Calculated properties

crystal	space group	theory	remark	E_f [eV atom⁻¹]	experiment
ScAgSe2	P3m1, no. 156	MS-PBEl	-	-1.10	-
Mn3Al2Si	Cmmm, no. 65	rVV10	-	-0.26	-
USb2	P4/nmm, no. 129	PET-OMat-S (machine-learned potential)	not the ground state	-0.27	formation enthalpy -175.7 kJ/mol, or -0.6071 eV/atom (298.15 K, National Bureau of Standards evaluation of thermochemical data)
C4H10S	P1, no. 1	optB88-vdW	doubtful: it includes the strain energy of another functional's geometry	-0.17	-
Nb5MoSi2	P-4m2, no. 115	DFT-PBEsol	-	-0.44	-
Ta3Zr2CN4	P3m1	DFT-PBEsol	-	-1.18	-
CoNiAgAl3	I4/mmm	DFT-PBEsol	-	-0.45	-
CdZrO3	R-3c	DFT (LDA)	doubtful: it includes the strain energy of another functional's geometry	-2.80	-
Na2CdPbO4	P2/m, no. 10	r2SCAN+rVV10	doubtful: it includes the strain energy of another functional's geometry	-1.53	-
Cd4ZnHgS6	P1	DFT (r2SCAN)	-	-0.72	-
KNaZnCdBiSb	P3m1	PET-OMAD-S (machine-learned potential)	-	-0.25	-
YAgSSe	P2_1, no. 4	MACE-MPA-0 (machine-learned potential)	-	-1.29	-
IrCo3Ag3Cu	P-4m2, no. 115	PET-OMat-S (machine-learned potential)	-	0.40	-
CrMoB2	Amm2, no. 38	DFT (LDA)	doubtful: it includes the strain energy of another functional's geometry	-0.52	-
NaIn3As2Se2	P-4m2, no. 115	DFT (LDA)	-	-0.49	-
CuHfO3	R-3, no. 148	MACE-MPA-0 (machine-learned potential)	-	-2.30	-
FeIr4Si2	R-3m, no. 166	TPSS	-	-0.42	-
La4Ga3Sn	Pmm2, no. 25	DFT (r2SCAN)	-	-0.76	-
ZrW2TaC4	C2/m, no. 12	DFT-PBEsol	doubtful: the cell's symmetry or starting geometry may have kept it from a lower structure	-0.37	-
SbAl3N2P2	P3m1, no. 156	OFR2	-	-0.47	-
VPtSe3Te	Cm, no. 8	MS-PBEl	doubtful: it includes the strain energy of another functional's geometry	-0.49	-
Ta4Co3Ni	Amm2, no. 38	PET-OMat-S (machine-learned potential)	-	-0.19	-
SnC	P3m1, no. 156	PET-OMat-S (machine-learned potential)	-	0.74	-
CsLiAgF6	P-31c	DFT-PBEsol	-	-1.82	-